{"formula": "CoFe2S3(001) surface", "sg": "No. 59", "xc": "r2SCAN meta-GGA", "surface energy [J/m²]": 0.05}
{"formula": "InAl2Sb3", "sg": "No. 38", "xc": "r²SCAN+rVV10", "bulk modulus [GPa]": 49}
{"formula": "ordered Cd0.5Zn0.5Sb2", "sg": "No. 76", "case": "temperature: 600, bands: hse06, carriers: electrons, doping: 19", "xc": "AMSET without the carriers' screening of phonons (r²SCAN's bands fitted to HSE06's, with spin-orbit coupling)", "rate at which polar phonons scatter electrons in the pure crystal at 600 K [per ps]": 13.2, "Seebeck coefficient with 10¹⁹ electrons per cm³ at 600 K by AMSET [μV/K]": -379}
{"formula": "PbBi4Se", "sg": "No. 156", "xc": "r²SCAN, intrinsic part, bands filled at 300 K", "spin Hall conductivity in r2SCAN with the spin along its own flow [ħ/e S/cm]": 409, "spin Hall conductivity in r2SCAN [ħ/e S/cm]": 610}
{"formula": "beryllium silicate (Be2SiO4)", "sg": "No. 31", "xc": "r2SCAN meta-GGA", "volume [Å³ per atom]": 8.7, "expt.": "Be2SiO4 (R-3): volume = 8.85 Å³/atom (diffraction)"}
{"formula": "Pt6AsTe3", "sg": "No. 160", "xc": "r2SCAN meta-GGA", "density [g/cm³]": 13.12, "energy above competing phases [meV/atom]": 48, "cohesive energy [eV/atom]": 4.65, "states at Fermi level [per eV per atom]": 0.31}
{"formula": "PbYBi3Si3O13", "sg": "P63", "xc": "r2SCAN meta-GGA", "energy of formation [eV per atom]": -2.40}
{"formula": "ordered RbIn0.5Al0.5Sn2(100) surface", "sg": "No. 4", "xc": "r2SCAN meta-GGA", "ionization potential [eV]": 2.79}
{"formula": "w-boron arsenide", "case": "temperature: 300", "xc": "r2SCAN meta-GGA", "lattice thermal conductivity in its best direction at 300 K by the Boltzmann equation in r2SCAN [W/(m K)]": 1168.13, "mean lattice thermal conductivity with one isotope of each element at 300 K by the Boltzmann equation in r2SCAN [W/(m K)]": 1238.09, "share of the heat-carrying phonons' scattering that is by four-phonon collisions at 300 K by the Boltzmann equation in r2SCAN [%]": 24.6, "free path beyond which half of the heat is carried at 300 K by the Boltzmann equation in r2SCAN [nm]": 1045.8, "lattice thermal conductivity along a at 300 K by the Boltzmann equation in r2SCAN [W/(m K)]": 1168.13, "lattice thermal conductivity along b at 300 K by the Boltzmann equation in r2SCAN [W/(m K)]": 1168.13, "expt.": "BAs (zincblende, F-43m): thermal conductivity = 1000 W/(m K) (single crystal, grown by CVT with NH4I)"}
{"formula": "ScSbTe3", "sg": "No. 160", "xc": "vdW-DF-cx", "net moment [μB per atom]": 0.00}
{"formula": "zinc gallate (ZnGa2O4)", "sg": "No. 148", "xc": "r2SCAN meta-GGA", "bulk modulus [GPa]": 134, "expt.": "ZnGa2O4 (spinel, Fd-3m): bulk modulus = 233 GPa"}
{"formula": "barium manganate (BaMnO4)", "sg": "No. 62", "xc": "r2SCAN meta-GGA", "volume [Å³ per atom]": 15.2, "expt.": "volume = 15.10 Å³/atom (diffraction)"}
{"formula": "LiHf2N3(011) surface", "sg": "No. 71", "xc": "r2SCAN meta-GGA", "surface energy [J/m²]": 1.40}
{"formula": "Pd5CuHg3", "sg": "I4mm", "xc": "r2SCAN meta-GGA", "density [g/cm³]": 13.54, "cohesive energy [eV/atom]": 2.98, "states at Fermi level [per eV per atom]": 0.408}
{"formula": "NaAlSn4Ge", "sg": "P1", "xc": "r²SCAN+rVV10", "bulk modulus [GPa]": 45}
{"formula": "CoGaO3(100) surface", "sg": "No. 12", "case": "spin-paired calculation", "xc": "r2SCAN meta-GGA", "surface energy [J/m²]": 1.24}